{"compound": "AgF₄Rh", "space_group": "P2₁/c", "method": "DFT-r2SCAN", "hydrostatic pressure coefficient of the energy gap [meV/GPa]": 15.7, "theoretical band-gap deformation potential dE_g/d ln V [eV]": -0.90, "theoretical direct-gap volume deformation potential aV [eV]": -1.39, "bulk modulus of elasticity [GPa]": 57.7}
{"compound": "Rb₂S₇Sb₄", "space_group": "P1̄", "method": "r2SCAN+rVV10", "hydrostatic pressure coefficient of the energy gap [meV/GPa]": -49.9, "theoretical band-gap deformation potential dE_g/d ln V [eV]": 0.89, "theoretical direct-gap volume deformation potential aV [eV]": 0.99, "bulk modulus of elasticity [GPa]": 17.8}
{"compound": "F₄GeMn", "space_group": "C2/c", "method": "r2SCAN+U", "hydrostatic pressure coefficient of the energy gap [meV/GPa]": 104, "theoretical band-gap deformation potential dE_g/d ln V [eV]": -5.00, "theoretical direct-gap volume deformation potential aV [eV]": -3.18, "volume scaling exponent of the magnetic moment": 0.01, "bulk modulus of elasticity [GPa]": 48.0}
{"compound": "AuKN₄O₁₂", "space_group": "P2₁/c", "method": "DFT-r2SCAN", "hydrostatic pressure coefficient of the energy gap [meV/GPa]": 10.3, "theoretical band-gap deformation potential dE_g/d ln V [eV]": -0.11, "theoretical direct-gap volume deformation potential aV [eV]": -0.18, "bulk modulus of elasticity [GPa]": 11.0}
{"compound": "MnO₃Zr", "space_group": "R3c", "method": "r2SCAN+U", "hydrostatic pressure coefficient of the energy gap [meV/GPa]": -14.8, "theoretical band-gap deformation potential dE_g/d ln V [eV]": 2.57, "theoretical direct-gap volume deformation potential aV [eV]": 2.53, "volume scaling exponent of the magnetic moment": 0.11, "bulk modulus of elasticity [GPa]": 174}
{"compound": "CsO₈SbV₂", "space_group": "P2₁/c", "method": "DFT-r2SCAN", "hydrostatic pressure coefficient of the energy gap [meV/GPa]": 15.3, "theoretical band-gap deformation potential dE_g/d ln V [eV]": -0.33, "theoretical direct-gap volume deformation potential aV [eV]": -1.04, "bulk modulus of elasticity [GPa]": 21.4}
{"compound": "BaNb₄O₁₁", "space_group": "P6₃22", "method": "DFT-r2SCAN", "hydrostatic pressure coefficient of the energy gap [meV/GPa]": 21.0, "theoretical band-gap deformation potential dE_g/d ln V [eV]": -3.60, "theoretical direct-gap volume deformation potential aV [eV]": -3.38, "bulk modulus of elasticity [GPa]": 171}
{"compound": "lithium peroxide", "space_group": "C2/m", "experimental value": "Li2O2 (P63/mmc): bulk modulus = 94.77 GPa (powder, synchrotron XRD in a diamond anvil cell to 57 GPa)", "method": "DFT-r2SCAN", "hydrostatic pressure coefficient of the energy gap [meV/GPa]": 32.4, "theoretical band-gap deformation potential dE_g/d ln V [eV]": -2.35, "theoretical direct-gap volume deformation potential aV [eV]": -2.27, "bulk modulus of elasticity [GPa]": 72.6}